| Compound | Space group | Case | Method | Remark | Result | experiment |
|---|---|---|---|---|---|---|
| MgHgZn2Se4 | P-4m2 | -3% biaxial strain in the (001) plane | HSE06 | - | εzz (z normal to the (001) plane) 3.673 % | - |
| chalcopyrite zinc tin arsenide | I-42d | -2.4% strain along the [001] axis, no transverse cell relaxation | HSE06 | - | lowest zone-centre optic mode frequency (negative when imaginary) 63.64 cm-1 | - |
| ZnHgSeTe | P3m1 | +1.5% biaxial strain in the (001) plane | PET-OMAD-S (machine-learned potential) | - | atomic volume 28.9 Å^3/atom | - |
| Cd3Se2Sn2Te3 | R3m | - | HISS | - | computed bandgap energy 0.00 eV | - |
| lithium thioantimonate | I-42m | - | r²SCAN | - | heat of formation -1.01 eV per atom | - |
| In2Te | Cmcm | - | BEEF-vdW | - | electronic density of states near the Fermi level (within about 0.2 eV) 0.384 states/eV per atom | - |
| Al2GaInSb4 | P-4m2 | - | r²SCAN | - | atomic volume 30.7 Å^3/atom | - |
| O8PbSi2Sn | Cmm2 | - | HSE06 | - | computed bandgap energy 2.79 eV | - |
| KNa3TiS4 | P-43m | - | HSE06 | - | heat of formation -1.36 eV per atom | - |
| BaNi2O7Sn2 | I4/mmm | - | PBEsol+U | not the ground state | maximum spin magnetic moment on a single atom 1.809 μB | - |
| BCu3S4 | I-42m | - | LDA | - | electronic density of states near the Fermi level (within about 0.2 eV) 0.564 states/eV per atom | - |
| kesterite-type CZTSe | - | biaxially strained by +1% in the (100) plane | PBEsol | without LO-TO splitting | highest phonon wavenumber at q = 0 (without LO–TO splitting) 220 cm-1 | unstrained Cu2ZnSnSe4 (I-4): highest zone-centre phonon = 236 cm⁻¹ (powder, Raman) |